First-principles data

## Na2Se4SiZn (I-4), at 6 GPa
HSE results
lattice constant a: 6.664 Å
lattice parameter c: 7.825 Å
density ρ: 4.352 g/cc
nearest-neighbor distance averaged over all atoms: 2.406 Å
minimum first-shell coordination distance d_min of Na: 2.705 Å
distance from Na to its farthest first-shell neighbor: 2.955 Å

## Ag-In compound Ag4In3 (I4/mmm), at 20 GPa
r²SCAN results
lattice constant a: 3.430 Å
lattice parameter c: 20.15 Å
density ρ: 10.87 g/cc
nearest-neighbor distance averaged over all atoms: 2.787 Å
minimum first-shell coordination distance d_min of In: 2.778 Å
distance from In to its farthest first-shell neighbor: 3.028 Å

## Y2Pt4ZnGa3 (P-4m2), -3.6% uniaxial strain along [110]
r²SCAN results
lattice constant a: 4.004 Å
lattice parameter c: 11.22 Å
density ρ: 11.39 g/cc
nearest-neighbor distance averaged over all atoms: 2.605 Å
minimum first-shell coordination distance d_min of Y: 2.993 Å
distance from Y to its farthest first-shell neighbor: 3.477 Å

## Cu2MgSSe3Si (Cm), -0.8% biaxial strain in the (001) plane
HSE results
lattice constant a: 7.877 Å
unit-cell edge length b: 7.907 Å
lattice parameter c: 6.697 Å
density ρ: 4.386 g/cc
nearest-neighbor distance averaged over all atoms: 2.279 Å
minimum first-shell coordination distance d_min of Cu: 2.302 Å

## S5TeW2Zr (P3m1)
r2SCAN+D3(BJ) results
lattice constant a: 3.352 Å
lattice parameter c: 18.89 Å
density ρ: 6.748 g/cc
nearest-neighbor distance averaged over all atoms: 2.498 Å

## Sr3CoVO6 (strontium cobalt vanadium oxide) (R-3c)
PBE+U results
lattice constant a: 9.792 Å
lattice parameter c: 10.94 Å

## Co2C (dicobalt carbide) (Pnnm), -1.6% uniaxial strain along [001]
r²SCAN results
lattice constant a: 4.348 Å
unit-cell edge length b: 4.347 Å
lattice parameter c: 2.814 Å
density ρ: 8.110 g/cc
nearest-neighbor distance averaged over all atoms: 1.877 Å
minimum first-shell coordination distance d_min of C: 1.877 Å
experimental value: Co2C (Pnnm): a = 4.447, b = 4.371, c = 2.897 Å (X-ray powder diffraction, on the paper's own axes); unstrained Co2C (Pnnm): density = 7.76 g/cm³

## rock-salt hafnium nitride (Fm-3m), +2.4% uniaxial strain along [111]
r²SCAN results
lattice constant a: 4.541 Å
density ρ: 13.67 g/cc
nearest-neighbor distance averaged over all atoms: 2.270 Å
minimum first-shell coordination distance d_min of Hf: 2.270 Å
distance from Hf to its farthest first-shell neighbor: 2.270 Å
mean ε_trans: -0.706 %
experimental value: unstrained HfN (Fm-3m): density = 13.8 g/cm³; unstrained HfN (rock-salt, Fm-3m): a = 4.525 Å

## MgAl2Se2S2 (P-4)
HSE results
lattice constant a: 5.655 Å
lattice parameter c: 10.41 Å
density ρ: 2.996 g/cc
nearest-neighbor distance averaged over all atoms: 2.343 Å

## IrMoO5 (iridium molybdenum oxide) (Amm2), at 2 GPa
r²SCAN results
lattice constant a: 3.753 Å
unit-cell edge length b: 3.909 Å
lattice parameter c: 12.35 Å
density ρ: 6.752 g/cc
nearest-neighbor distance averaged over all atoms: 1.880 Å

## bismuthinite (bismuth sulfide) (Pnma), -1.5% biaxial strain in the (100) plane
r2SCAN+D3(BJ) results
lattice constant a: 11.52 Å
unit-cell edge length b: 3.922 Å
lattice parameter c: 10.90 Å
density ρ: 6.932 g/cc
nearest-neighbor distance averaged over all atoms: 2.661 Å
minimum first-shell coordination distance d_min of S: 2.623 Å
experimental value: Bi2S3 (Pnma): a = 11.322 Å (powder X-ray diffraction, on the paper's own axes); unstrained Bi2S3 (bismuthinite, Pnma): density = 6.78 g/cm³ (natural mineral)

## FrAgSnCl2F4 (C2), -0.8% biaxial strain in the (001) plane
HSE results
lattice constant a: 6.608 Å
unit-cell edge length b: 10.66 Å
lattice parameter c: 6.856 Å
density ρ: 4.159 g/cc
nearest-neighbor distance averaged over all atoms: 2.269 Å
minimum first-shell coordination distance d_min of Cl: 2.441 Å

## CaLaSe2 (calcium lanthanum selenide) (P4/mmm), +0.75% biaxial strain in the (001) plane
r²SCAN results
lattice constant a: 4.297 Å
lattice parameter c: 6.031 Å
density ρ: 5.024 g/cc
nearest-neighbor distance averaged over all atoms: 3.015 Å
minimum first-shell coordination distance d_min of Ca: 3.015 Å
distance from Ca to its farthest first-shell neighbor: 3.038 Å

## Ta6NbWC4N4 (Fmm2), -1% uniaxial strain along [010]
r²SCAN results
lattice constant a: 5.750 Å
unit-cell edge length b: 5.892 Å
lattice parameter c: 20.65 Å
density ρ: 13.93 g/cc
nearest-neighbor distance averaged over all atoms: 2.216 Å
minimum first-shell coordination distance d_min of W: 2.227 Å

## C4H12Si (Pnma), at 4 GPa
HSE06+D3 results
lattice constant a: 11.92 Å
unit-cell edge length b: 7.202 Å
lattice parameter c: 5.753 Å
density ρ: 1.186 g/cc
nearest-neighbor distance averaged over all atoms: 1.132 Å
minimum first-shell coordination distance d_min of C: 1.085 Å
experimental value: C4H12Si (Pnma): a = 13.131, b = 8.198, c = 6.329 Å (single crystal, 100 K, single-crystal X-ray diffraction, on the paper's own axes)

## NbMo2O6 (niobium molybdenum oxide) (P4_2/mnm)
r²SCAN results
lattice constant a: 4.902 Å
lattice parameter c: 8.539 Å
density ρ: 6.163 g/cc
nearest-neighbor distance averaged over all atoms: 1.978 Å
minimum first-shell coordination distance d_min of O: 1.938 Å
distance from O to its farthest first-shell neighbor: 2.116 Å